Computed values

Calculations on Li1 Te2 V1 (P6$_3$/mmc) with MS-B86bl yield an average volume per atom of 21.5 Å3/atom. With DFT-r2SCAN, we obtain for Fr1 Sc1 Te2 (P6$_3$/mmc) a formation energy from the elements of -1.44 eV atom⁻¹. With DFT-PBEsol, we obtain for AgCu4Sn (F-43m) an average volume per atom of 13.9 Å3/atom. With DFT-HSE06, we obtain for GaAlAsSb (Pmm2) a calculated smallest valence-to-conduction band gap at the same k-point of 1.006 eV. With DFT-PBEsol, we obtain for Hf3 Nb5 Ru4 (I4/mmm) (+2% [001] uniaxial strain, lateral dimensions fixed) an average DOS within approximately ±0.4 eV of the Fermi level of 0.826 states/eV per atom, an E(ε) − E(0) of 4.915 meV per atom and a uniaxial stress (tension positive) of 4.483 GPa. Calculations on As2 Ba4 Br1 H1 (R-3m) with LDA (VWN) yield an electron effective mass m* of 0.63 m_e. With PET-OMAD-S+D3(BJ) (machine-learned potential), we obtain for Al6 As3 P2 Sb1 (P-4m2) an average volume per atom of 22.3 Å3/atom. Calculations on Al1 Pd2 Ta1 (P4/mmm) with PET-OMat-S (machine-learned potential) yield a formation energy from the elements of -0.59 eV atom⁻¹. With DFT-r2SCAN, we obtain for Al2 C2 Hf3 V1 (P3m1) a mass per unit volume of 8.987 g/cm³, an average distance from each atom to its closest neighbor of 2.364 Å, an a of 3.180 Å, a c-axis length of 14.02 Å and an average distance from the Hf site to its 3 nearest neighbors of 2.240 Å. With vdW-DF3-opt2, we obtain for VRhZn (P4/nmm) an average volume per atom of 13.4 Å3/atom. Calculations on C3 Sn2 Ti1 (P6$_3$mc) with DFT-PBEsol (remark: without LO-TO splitting) yield a highest Γ-point phonon frequency of 737 cm-1. Calculations on Ir4 Ni1 Si2 (R-3m) (+4.5% (0001) biaxial strain, out-of-plane dimension fixed) with DFT-r2SCAN yield an average DOS within approximately ±0.2 eV of the Fermi level of 0.632 states/eV per atom, an E(ε) − E(0) of 97.59 meV per atom and an average of the two in-plane principal stresses (tension taken as positive) of 22.65 GPa. With DFT-PBEsol, we obtain for Mg2 P2 Sr1 (P-3m1) (remark: without LO-TO splitting) a highest Γ-point phonon frequency of 312 cm-1. Calculations on ordered K$_{0.5}$Rb$_{0.5}$AlS$_2$ (Pm) with DFT-HSE06 yield a calculated electronic band gap of 4.27 eV. Calculations on Ti2ZnSn (P4/mmm) (on the lattice of Ti2ZnAl) with rMS-RPBEl yield an average DOS within approximately ±0.2 eV of the Fermi level of 0.800 states/eV per atom and a ⟨v$_F$⟩ of 3.225 10⁵ m/s. With HISS, we obtain for SrIrZnGa (R3m) an average DOS within approximately ±0.2 eV of the Fermi level of 0.448 states/eV per atom and a ⟨v$_F$⟩ of 5.568 10⁵ m/s. With DFT-r2SCAN, we obtain for Al1 Ni2 Pt1 (I-4m2) (remark: doubtful) an average volume per atom of 12.4 Å3/atom. With DFT-r2SCAN, we obtain for Si1 Ti6 Zn1 (Pm-3) a mass per unit volume of 5.023 g/cm³, an average distance from each atom to its closest neighbor of 2.576 Å, an a of 5.011 Å and an average distance from the Si site to its 12 nearest neighbors of 2.802 Å. As measured, CrSn2 (Fddd) has a volume of 19.68 Å³/atom (diffraction). With DFT (LDA), we obtain for CrSn2 (I4/mmm) an average volume per atom of 17.7 Å3/atom. With r2SCAN+rVV10, we obtain for Ge2 Se6 Te1 (C2/m) (with the lattice vectors of Sn$_2$TeSe$_6$) an average DOS within approximately ±0.2 eV of the Fermi level of 0.099 states/eV per atom. Calculations on Bi3 Sc1 Se4 Te2 (Cm) with DFT (LDA) (remark: doubtful: it includes the strain energy of another functional's geometry) yield a formation energy from the elements of -0.57 eV atom⁻¹. Calculations on As3 Ge1 Hf2 (P-4m2) with HISS (remark: doubtful) yield an average DOS within approximately ±0.4 eV of the Fermi level of 0.300 states/eV per atom. Calculations on ordered W$_{0.5}$Mo$_{0.5}$Pt (P4/mmm) with HSE03 yield a calculated electronic band gap of 0.00 eV. Calculations on Al3 As6 Ga1 In3 Sb1 (Cm) with DFT-PBEsol yield a formation energy from the elements of -0.27 eV atom⁻¹.